## trigonal TiPt3Si6 in P3m1
PBEsol results
second-order elastic constant C33: 320.1 GPa
second-order elastic constant C44: 66.08 GPa
Poisson's ratio νH in the Hill approximation: 0.359
longitudinal acoustic velocity (polycrystalline average): 5.188 km/s
polycrystalline shear wave velocity: 2.435 km/s
ΘD (elastic): 324.3 K

## MgZn4S3Te2 in R3m, (11-20) surface, 8.0 Å film
HSE03 results
remark: doubtful: it includes the strain energy of another functional's geometry
surface energy σ: 0.17 J/m2

## orthorhombic LaPtGe2 in Cmcm, (001) slab, film thickness 8.8 Å
HSE06 results
remark: doubtful: it includes the strain energy of another functional's geometry
surface energy σ: 1.02 J/m2

## monoclinic BaN3Cl in P21/m
PBEsol+D3 results
computed minimum vertical band gap: 4.421 eV

## tetragonal LaRuRhAs2 in I-4m2, neutral Rh on the La site (Rh_La), supercell size: 25 atoms, reference: pure elements
r2SCAN results
formation energy E_f: 3.47 eV

## NaBaAgSnSe4 in I-4, (100) surface, 7.4 Å film
optB88-vdW results
valence band maximum below the vacuum level: 5.66 eV

## K3TiTa2O9 in P-3m1, neutral O interstitial, 30-atom cell, from the pure elements
HSE06 results
remark: doubtful: it includes the strain energy of another functional's geometry
formation energy E_f: 0.74 eV

## tetragonal SrScAg2 in P4/mmm, In at the Ag position (In_Ag), 1/16 substitution
PBEsol results
substitution energy E_sub: -0.46 eV

## tetragonal Zr2MnRh in P4/mmm, (110) slab, film thickness 9.0 Å
r2SCAN results
remark: doubtful
workfunction: 3.80 eV

## tetragonal distrontium zinc disilicate in P-421m
HSE06 results
a: 8.018 Å
length of lattice vector c: 5.181 Å
lab value: a = 7.956, c = 5.136 Å (single crystal, single-crystal X-ray diffraction)

## Y3RhGa3Sn2, (10-10)-oriented film, slab thickness of about 12 Å, surface indexed in the ordered cell
optB86b-vdW results
workfunction: 3.56 eV

## tetragonal Sr3CaZn2 in P4/mmm
r2SCAN+SOC results
N(E) within ~0.2 eV of EF: 0.827 states/eV per atom

## Al5PAs2Sb2 in R3m, neutral Al vacancy (site 4 of 5), 70-atom cell, from the pure elements
LDA results
remark: doubtful: it includes the strain energy of another functional's geometry
formation energy E_f: 3.78 eV

## trigonal Rh2In3 in P-3m1
PET-OMAD-S (machine-learned potential) results
incompressibility: 123 GPa

## monoclinic Ag2HgSiOTe2Se in Cm
PBEsol results
excess enthalpy over a mechanical mixture of Cm Ag2HgSiOTe3 and Cm Ag2HgSiOSe3: 2.531 meV per atom

## trigonal BaIrAlO6 in P312, (11-20) slab, film thickness 7.6 Å
HSE06 results
computed minimum vertical band gap: 1.048 eV

## SrLaZn2Si2, (11-20) film, about 8 Å thick (on the ordered crystal's own axes), with Gd for the outermost La
PBEsol results
N(E) within ~0.2 eV of EF: 0.544 states/eV per atom
spin polarization ratio near the Fermi energy: -1.26 %
maximum site-projected spin moment: 6.946 μB

## tetragonal Sr2Pd in I4/mcm, (101) slab, film thickness 12.7 Å
HSE12s results
remark: doubtful: it includes the strain energy of another functional's geometry
surface energy σ: 0.44 J/m2

## orthorhombic CaZnAl in Imm2
r2SCAN results
formation energy: -0.34 eV/atom

## CsCl-type YAg
PBEsol results
N(E) within ~0.4 eV of EF: 0.833 states/eV per atom

## monoclinic Zr2Ti3V3N4 in Pm, B at the N position (B_N) (next to 2 Ti and 4 V), 1/8 substitution
PBEsol results
N(E) within ~0.4 eV of EF: 0.624 states/eV per atom

## monoclinic CuGaOS in P21/c, (001) slab, film thickness 8.8 Å
HLE16 results
valence band maximum below the vacuum level: 6.78 eV

## trigonal TaSn3S7Se in P3m1
HSE06+D3(BJ) results
N(E) within ~0.4 eV of EF: 0.146 states/eV per atom

## orthorhombic germanium disulphide in Fdd2, Bi at the Ge position (Bi_Ge) (site 1 of 2), 1/12 substitution
PBEsol results
net spin magnetisation per cell: 1 μB
maximum site-projected spin moment: 0.198 μB